At the LDA level, fcc Fe (remark: not the ground state; doubtful: it includes the strain energy of another functional's geometry) shows an energy relative to the hcp structure of 134.5 meV/atom. At the PET-MAD-S 1.6 (machine-learned potential) level, Mg2CdZnSe4 [Pm, monoclinic] (+1% uniaxial strain along [100]) shows an energy relative to the unstrained cell of 0.546 meV/atom and a uniaxial stress, positive in tension of 0.675 GPa. At the PW91 level, PbFe2ZrO6 [R3, rhombohedral] shows a magnetic moment of 0.0 μB per atom. According to vdW-DF-C09, RuCu [Cmmm, orthorhombic] has a density of states within about 0.2 eV of the Fermi level of 1.290 states/eV per atom and a mean Fermi velocity of 3.519 10⁵ m/s. According to PBE, PdSeO4 [C2/c, monoclinic] (+3.6% shear strain between [100] and [010]) has a hole mass (harmonic mean over directions) of 3.525 m_e, an energy relative to the unstrained cell of 1.412 meV/atom and a shear stress of 0.731 GPa. According to PBEsol, In2Au2O3S3 [C2, monoclinic] (+1% biaxial strain in the (100) plane) has a lattice constant a of 13.11 Å, a lattice constant b of 4.080 Å, a lattice constant c of 8.435 Å, a density of 7.207 g/cm³, a mean distance to the nearest neighbour of 2.088 Å and a shortest distance from O to its first shell of neighbours of 2.073 Å. According to PET-OMat-S (machine-learned potential), 2H-AgGaO2 has a lowest optical phonon at the zone centre (negative if imaginary) of 35.15 cm⁻¹. Experimentally, Rh (Fm-3m) has a volume of 13.75 Å³/atom (diffraction). According to PBE, fcc Rh has a volume of 14 Å³ per atom. At the PBEsol level, Sc2TiNbAg4 [Pmm2, orthorhombic] shows a density of states within about 0.2 eV of the Fermi level of 1.072 states/eV per atom, a spin polarisation near the Fermi level of 21.25 % and a largest spin moment on one atom of 0.639 μB. At the PBEsol level, Li2AgSn [F-43m, cubic] (at 20 GPa) shows a density of states within about 0.2 eV of the Fermi level of 0.210 states/eV per atom, a mean Fermi velocity of 11.53 10⁵ m/s, a Drude plasma energy (mean over directions) of 7.398 eV and a resistivity times mean free path, ρλ (mean over directions) of 10.58 10⁻¹⁶ Ω m². At the r2SCAN level, BaMnSb2 [I4/mmm] (at 2 GPa) shows a change in volume of -4.518 %. Experiment gives Mg0.5Zn0.5O (alloy) a band gap of 4.5 eV (film, metastable solid solution). At the GW (G0W0 from PBE) level, MgZnO2 [P4/mmm] (+3% biaxial strain in the (001) plane) shows a calculated band gap of 2.8 eV. According to PBE, MoV [Cmmm] has a density of states within about 0.2 eV of the Fermi level of 0.878 states/eV per atom and a mean Fermi velocity of 5.072 10⁵ m/s. According to PET-OMat-S (machine-learned potential), CoCu2 [Fm-3m, cubic] has a longitudinal speed of sound in a polycrystal of 4.052 km/s, a transverse speed of sound in a polycrystal of 1.216 km/s and an elastic Debye temperature of 171.8 K. Measurements on unstrained ScN (Fm-3m) find a volume of 11.46 Å³/atom (diffraction). According to PBE, rock salt ScN (-3% biaxial strain in the (001) plane) has a volume of 11 Å³ per atom. According to PBEsol, SnSi2O6 [C2] (+1.6% biaxial strain in the (001) plane) has a volume of 15 Å³ per atom. According to PET-OMAD-S (machine-learned potential), Nb3AsP2 [Cm, monoclinic] (Cm order with 42% unlike pairs) has a volume of 16 Å³ per atom. According to PET-OMat-S (machine-learned potential), RuCo4Si10 [I4/mmm, tetragonal] has an elastic constant C44 of 86.66 GPa. At the PBE+D3(BJ) level, LiBTe2 [P3m1, trigonal] shows a volume of 23 Å³ per atom. At the PET-MAD-S 1.6 (machine-learned potential) level, BePb4SSe4 [I4mm, tetragonal] shows a lowest optical phonon at the zone centre (negative if imaginary) of -337.4 cm⁻¹. At the r2SCAN level, Ba2InNbO6 [P4/mmm, tetragonal] (remark: doubtful) shows an electron effective mass of 0.46 electron masses. According to PBEsol, W3Ta3PtAg [Pmmm, orthorhombic] (-1.5% biaxial strain in the (001) plane) has a density of states within about 0.2 eV of the Fermi level of 0.793 states/eV per atom, an energy relative to the unstrained cell of 8.929 meV/atom and a mean in-plane stress, positive in tension of -5.965 GPa. At the PW91 level, HfMoO5 [Pm, monoclinic] (+0.75% biaxial strain in the (001) plane) (remark: doubtful) shows an electron effective mass of 0.86 electron masses. In the lab, unstrained AuCd (Pm-3m) shows a volume of 18.30 Å³/atom (diffraction). According to revPBE, B2 AuCd (+1.6% biaxial strain in the (001) plane) has a volume of 20 Å³ per atom.